Simulation summary

When CaNb2O6 (space group C2/m) is calculated with HSE, the calculated minimum vertical band gap is 5.274 eV.

We ran GGA-PBEsol on In5N2Sb3 (space group Immm) and found that its formation enthalpy is 0.3 eV atom⁻¹.

When Cu3AsS4 (space group Pc) is calculated with r²SCAN, the electronic DOS in a window of about ±0.4 eV centered on the Fermi energy is 0.593 states/eV per atom and the energy relative to the ordered I-42m structure is 62.18 meV/atom.

When SbInSeTe2 (space group R3m) is calculated with r2SCAN+rVV10, the calculated minimum vertical band gap is 0.424 eV.

When Cs2YScSe4 (space group P-3m1) (+2.4% biaxial strain in the (11-20) plane) is calculated with GLLB-SC, the calculated energy gap is 3.2 eV.

When the Ti-Al-Mo compound TiAlMo5 (space group Fmm2) (6 GPa) is calculated with r2SCAN+rVV10, the electronic DOS in a window of about ±0.2 eV centered on the Fermi energy is 0.659 states/eV per atom.

When zirconium titanium selenide (Zr3TiSe8) (space group Cmmm) (uniaxial [010] strain of +1.5%) is calculated with HSE, the average volume per atom is 26 Å3/atom.

We ran SG4 on Pb9Sb8S21 (space group C2/c) (+3.38% [100]/[010] shear strain) and found that its calculated minimum vertical band gap is 1.237 eV. Experimentally, unstrained Pb9Sb8S21 (C2/c) has a band gap of 1.5 eV (powder, diffuse reflectance absorption edge).

We ran MVS on InAl3P4 (space group Amm2) and found that its effective mass of electrons is 0.33 m_0.

When Lu2Cu2SrPbS6 (space group Amm2) (+1.5% [100] uniaxial strain, lateral dimensions fixed) is calculated with r²SCAN, the strain energy per atom is 1.722 meV/atom and the σ (uniaxial, tension positive) is 1.709 GPa.

We ran HSE on HgGeBi2 (space group I-42d) and found that its calculated energy gap is 0.0 eV.

When cesium magnesium zinc phosphide (Cs2MgZnP2) (space group P-4m2) is calculated with PET-OMat-S (machine-learned potential), the formation enthalpy is -0.5 eV atom⁻¹.

We ran r²SCAN on cadmium tin chloride (CdSnCl6) (space group R-3) and found that its effective mass of electrons is 0.51 m_0.

We ran HSE on Pb3GeO8 (space group P2) (-4.5% biaxial strain in (001), no Poisson relaxation) and found that its calculated minimum vertical band gap is 1.361 eV.

We ran r2SCAN+rVV10 on Ti2Se3Te (space group P3m1) (in the unit cell of Mo2Se3Te) and found that its electronic DOS in a window of about ±0.2 eV centered on the Fermi energy is 0.490 states/eV per atom.

We ran WC on the Fe-Al-Pb compound FeAlPb (space group I4mm) and found that its magnetic moment per atom is 0.5 μB/atom.